{"compound": "Pb2MgS2Se", "space_group": "P-3m1", "method": "HSE", "ΔHf [eV atom⁻¹]": -0.8}
{"compound": "AuInSn2", "space_group": "P4/mmm, #123", "method": "HSE", "remark": "doubtful", "average DOS within approximately ±0.2 eV of the Fermi level [states/eV per atom]": 0.388, "avg. Fermi velocity vF [10⁵ m/s]": 8.695}
{"compound": "BiMn2", "space_group": "P4/nmm, #129", "method": "MS-B86bl", "remark": "not the ground state", "net magnetization [μ_B/atom]": 2.5}
{"compound": "BiLi2O6Ta", "space_group": "R3, #146", "system": "biaxially strained by +1.5% in the (0001) plane, cell otherwise fixed", "method": "GGA-PBEsol", "elastic strain energy [meV/atom]": 3.953, "mean in-plane stress σ∥ (positive = tensile) [GPa]": 3.715}
{"compound": "CuFeN", "space_group": "P4/nmm, #129", "system": "under 12 GPa", "method": "HSE", "remark": "without LO-TO splitting", "highest optical phonon frequency at Γ [1/cm]": 590}
{"compound": "BaMgOPo", "space_group": "P63mc, #186", "method": "r²SCAN", "ΔHf [eV atom⁻¹]": -2.0}
{"compound": "ordered RbIBr0.5Cl0.5", "space_group": "Cm, #8", "system": "strained +2.25% in shear between [001] and [010]", "method": "r²SCAN", "elastic strain energy [meV/atom]": 0.632, "shearing stress [GPa]": 0.206}
{"compound": "Pd6FeCoAg4", "space_group": "I4/mmm", "method": "r²SCAN", "remark": "not the ground state", "volume per atom [A^3/atom]": 15}
{"compound": "ordered Cs0.5K0.5SbS0.5Se1.5", "space_group": "P1, #1", "method": "HSE", "ΔHf [eV atom⁻¹]": -0.8}
{"compound": "Al2NiPt", "space_group": "Fm-3m, #225", "method": "GGA-PBEsol", "calculated band gap Eg [eV]": 0.0}
{"compound": "Al4AsB2Sb5", "space_group": "P3m1, #156", "method": "r2SCAN+SOC", "volume per atom [A^3/atom]": 25}
{"compound": "RhTa5", "space_group": "Cmmm, #65", "method": "GGA-PBEsol", "vL (polycrystal) [km s⁻¹]": 4.422, "shear sound speed (polycrystalline) [km s⁻¹]": 2.102, "ΘD (elastic) [K]": 274.6}
{"compound": "Sc2SrTe4", "space_group": "P2/m, #10", "method": "GGA-PBEsol", "ΘD (elastic) [K]": 212.2}
{"compound": "As3Ga5N2", "space_group": "I-4m2, #119", "method": "GGA-PBEsol", "remark": "without LO-TO splitting", "highest optical phonon frequency at Γ [1/cm]": 479}
{"compound": "BaSrSc4S4Se4", "space_group": "C222", "system": "at 4 GPa", "method": "r²SCAN", "volume per atom [A^3/atom]": 26}
{"compound": "AlCu6Zr", "space_group": "P4/mmm, #123", "method": "GGA-PBEsol", "remark": "without LO-TO splitting", "highest optical phonon frequency at Γ [1/cm]": 297}
{"compound": "ordered InP0.5As0.5", "space_group": "P3m1, #156", "method": "GGA-PBEsol", "lowest zone-center optical phonon frequency (negative if imaginary) [1/cm]": 28.91}
{"compound": "As2BRb3", "space_group": "C2/c, #15", "system": "strained +1.8% in shear between [001] and [010]", "method": "r²SCAN", "remark": "without LO-TO splitting", "highest optical phonon frequency at Γ [1/cm]": 992}
{"compound": "N2OSi2", "space_group": "Cmc21, #36", "system": "-3% (010) biaxial strain", "measured": "N2OSi2 (Cmc21): a = 8.891, b = 5.478, c = 4.83 Å (diffraction, on the paper's own axes); unstrained N2OSi2 (sinoite, Cmc21): density 2.84 g/cm³ (calculated density)", "method": "r²SCAN", "unit-cell edge length a [Å]": 8.618, "b [Å]": 5.569, "c-axis lattice parameter [Å]": 4.710, "density ρ [g/cc]": 2.943, "nearest-neighbor distance averaged over all atoms [Å]": 1.648, "shortest bond length from Si to its first coordination sphere [Å]": 1.613}
{"compound": "RbCrS2", "space_group": "R3m", "method": "PBEsol+DMFT", "largest persistent d-electron local moment in the paramagnet [μB]": 3.155, "maximum short-time (τ = 0) d-shell moment [μB]": 3.353}
{"compound": "BCuOSe", "space_group": "Cc, #9", "method": "GGA-PBEsol", "remark": "doubtful", "static dielectric constant κ": 16}
{"compound": "Al4GaGePt2", "space_group": "P-6m2, #187", "method": "HSE", "remark": "doubtful: it includes the strain energy of another functional's geometry", "ΔHf [eV atom⁻¹]": -0.4}
{"compound": "Al3As2In4Sb5", "space_group": "R3m, #160", "method": "r2SCAN+rVV10", "ΔHf [eV atom⁻¹]": -0.2}
{"compound": "CdMg2S2Se", "space_group": "Cmc21, #36", "method": "SCAN", "reciprocal of the direction-averaged inverse hole effective mass [m_e]": 0.687}